Computed values

Compound, Space group, System, Theory, Remark, Result, lab value
As1 B2 N1, "R3m, rhombohedral", -, LDA, -, volume 9.6 Å³ per atom, -
Ge2 Nb3 Si2 Zr1, "Pmm2, orthorhombic", -0.8% biaxial strain in the (001) plane, PBEsol, -, lattice constant a 3.576 Å; lattice constant b 7.624 Å; lattice constant c 4.819 Å; density 7.222 g/cm³; mean distance to the nearest neighbour 2.616 Å; shortest distance from Nb to its first shell of neighbours 2.598 Å, -
BaAlSn intermetallic, "P-6m2, hexagonal", on the lattice of BaAlGe, rSCAN, -, calculated band gap 0.00 eV, -
ordered PbHf0.5Ti0.5O3, "I4/m, tetragonal", -1.5% biaxial strain in the (001) plane, PBEsol, -, calculated band gap 2.10 eV, -
BiGaS2Te, Imm2, -, PBE0, -, calculated smallest direct gap 2.722 eV, -
CuZnCl4, P-4m2, -, PBE+D3(BJ), -, density of states within about 0.2 eV of the Fermi level 0.598 states/eV per atom; spin polarisation near the Fermi level -53.89 %; largest spin moment on one atom 0.477 μB, -
As1 Ge2 S5 Sb1, "P3m1, trigonal", -, rev-vdW-DF2, -, density 4.369 g/cm³; mean distance to the nearest neighbour 2.644 Å; lattice constant a 3.791 Å; lattice constant c 15.34 Å; mean distance from the S site to its first shell of neighbours 2.700 Å, -
Ba2CaSn3O9 (barium calcium tin oxide), "P4/mmm, tetragonal", -, PBE, -, formation energy -2.14 eV per atom, -
ordered MgSnS0.5Te1.5, "Pmmm, orthorhombic", +1.5% biaxial strain in the (001) plane, PBEsol, -, longest distance from S to its first shell of neighbours 3.085 Å; strain normal to the (001) plane -1.028 %, -
Au2BiGaO4 (gold bismuth gallium oxide), "P-3m1, trigonal", -, LDA, -, formation energy -1.03 eV per atom, -
Fe3CoPt3Ni5, Pmmm, -, PBEsol, -, formation energy -0.11 eV per atom, -
Be2TeS, P-4m2, -, TASK, -, hole mass (harmonic mean over directions) 0.341 m_e, -
Be3ZnO4 (beryllium zinc oxide), "Pm, monoclinic", -, PBEsol, -, formation energy -2.41 eV per atom, -
tetragonal lead titanate, "P4mm, tetragonal", -, PBE, doubtful: it includes the strain energy of another functional's geometry, formation energy -2.29 eV per atom, "formation enthalpy -1198.7 kJ/mol (macedonite, 298.15 K)"
ScBiFe2O6 (scandium bismuth iron oxide), "R3, rhombohedral", -, PBEsol, -, density of states within about 0.2 eV of the Fermi level 0.508 states/eV per atom; spin polarisation near the Fermi level -99.70 %; largest spin moment on one atom 3.561 μB, -
Ga6Al2P7As, P3m1, +1.5% biaxial strain in the (0001) plane, HSE06@PBE, -, calculated smallest direct gap 1.865 eV, -
InGaAlP3 (indium gallium aluminum phosphide), "P3m1, trigonal", -3% biaxial strain in the (0001) plane, GFN1-xTB (tight binding), -, "energy relative to the unstrained cell 19.58 meV/atom; mean in-plane stress, positive in tension -4.669 GPa", -
BiMnO3, Pm-3m, -, r2SCAN+rVV10, -, net magnetic moment 0.77 μB per atom, "BiMnO3 (phase not stated): saturation moment per atom 0.72 μB (bulk, low temperature, per perovskite unit cell)"
tetragonal thallium indium diselenide, -, -, HSE06@PBE, -, calculated band gap 1.12 eV, band gap 1.2 eV (indirect)
C1 Hf2 N3 Si1 Ti3, "Imm2, orthorhombic", at 3 GPa, PBE, -, volume 12.6 Å³ per atom, -
TaN, P63/mmc, on the lattice of MoN, LAK, doubtful, mean Fermi velocity 5.069 10⁵ m/s, -
calcite lutetium borate, -, -, AM05, -, volume 11.3 Å³ per atom, volume 11.31 Å³/atom (diffraction)
NaMg14V intermetallic, "P-6m2, hexagonal", -0.8% biaxial strain in the (0001) plane, MACE-MPA-0 (machine-learned potential), -, volume 22.5 Å³ per atom, -
ordered ScTa0.5Nb0.5O4, "P2, monoclinic", +6.75% shear strain between [010] and [100], r²SCAN, doubtful, hole mass (harmonic mean over directions) 3.268 m_e, -